LaZn₃Al (space group I4mm) was studied in HSE06, where its DOS within ~0.2 eV of EF equals 0.346 states/eV per atom.
Ba2ScAgO4 (space group P4/mmm) was studied in MACE-MPA-0 (machine-learned potential), where its frequency of the lowest Γ-point optical mode (negative values denote imaginary frequencies) equals 68.73 cm-1.
CaCu2P (space group I-4m2) was studied in HSE06, where its mean atomic volume equals 19 Å³ per atom.
ordered Mg₀.₇₅Zn₀.₂₅Se (space group P4̄3m) was studied in PBEsol, where its ΔEf equals -1.1 eV per atom.
Within PET-MAD-S 1.6+D3(BJ) (machine-learned potential), InAl₄As₄Sb (space group Imm2) is found to have a mean atomic volume of 25 Å³ per atom.
AgCaAsO4 (space group I-4) was studied in HSE06, where its mean atomic volume equals 18 Å³ per atom.
Within HSE06, FeNi₃Al₄ (space group P4/mmm) (-1.2% equibiaxial strain in (100)) is found to have a frequency of the lowest Γ-point optical mode (negative values denote imaginary frequencies) of 126.8 cm-1.
HfTaAl₂ (space group Cmmm) was studied in HSE06, where its calculated band gap equals 0.0 eV.
Within PBEsol+SOC, GeCu₂O₄ (space group Fddd) is found to have a maximum site-projected spin moment of 0.551 μB and a maximum absolute site-resolved orbital moment m_orb of 0.033 μB. Experiment gives GeCu2O4 (I41/amd) an ordered moment of 0.89 μB (for Cu, 2 K, neutron powder diffraction).
V₅Ni (space group Cmmm) (at 6 GPa) was studied in PBEsol, where its calculated band gap equals 0.0 eV.
Within r2SCAN+D3(BJ), P2S3 (space group P21/c) (on the lattice of As2S3) is found to have a frequency of the lowest Γ-point optical mode (negative values denote imaginary frequencies) of 26.55 cm-1.
AuCu3-type YTl₃ (space group Pm3̄m) was studied in r²SCAN, where its calculated band gap equals 0.0 eV. In the lab, it shows a band gap of 0 eV (L1_2, a metal, no gap).
Pb₅SnTe₆ (space group C2/m) (+1.5% equibiaxial strain in (100)) was studied in HSE06, where its calculated band gap equals 0.8 eV.
Cd6Be2Se5Te3 (space group P3m1) was studied in r²SCAN, where its directionally averaged hole effective mass (harmonic mean) equals 0.313 m0.
Ti₃MoSi₂ (space group Fmm2) was studied in LDA (remark: doubtful: it includes the strain energy of another functional's geometry), where its ΔEf equals -0.7 eV per atom.
Within PET-OMAD-S+D3(BJ) (machine-learned potential), Zn3CdSe4 (space group P-43m) is found to have an energy of mixing ΔE_mix (reference states: ZnSe and CdSe, both in space group F4̄3m) of 10.92 meV/atom.